Computed values

| Formula | Symmetry | System | Method | Remark | Result | lab value |
|---|---|---|---|---|---|---|
| Mg1 O3 Zn2 | P3m1 | neutral V(Zn) (site 2 of 2), +0.75% biaxial strain in the (0001) plane (cubic {111}), 24-atom supercell, referenced to the pure elements | PBE | - | formation energy 5.42 eV | - |
| Al4 Ir2 Ni1 Ru1 | R-3m | (10-10) facet, 3.6 Å slab | PBEsol | - | mean distance to the nearest neighbour 2.433 Å; distance between the film's outermost nuclei 2.775 Å; shortest distance between two atoms 2.327 Å | - |
| Y2ScInN4 | R3m | (11-20) surface, 8.4 Å film | LDA | - | ionization potential 3.30 eV | - |
| Al1 Mo6 Pt1 | Pm-3 | neutral Pt(Al), 32-atom simulation cell, with respect to the elemental phases | PET-MAD-S 1.6 (machine-learned potential) | - | formation energy 1.20 eV | - |
| KI | Pm-3m | (110) surface, 9.2 Å film | r2SCAN | - | electron affinity 1.53 eV | KI (Fm-3m): electron affinity 1.2 eV |
| TiSn2S3Se3 | P3m1 | neutral Se vacancy (site 1 of 3), 36-atom cell, from the pure elements | LDA | doubtful: it includes the strain energy of another functional's geometry | formation energy 1.22 eV | - |
| Ba1 F1 Li1 Te1 | P4/nmm | - | PBE | - | calculated smallest direct gap 2.618 eV | - |
| wurtzite indium(III) antimonide | P6_3mc | - | PET-OMAD-S (machine-learned potential) | - | volume 34.6 Å³ per atom | InSb (F-43m): volume 34.12 Å³/atom (diffraction) |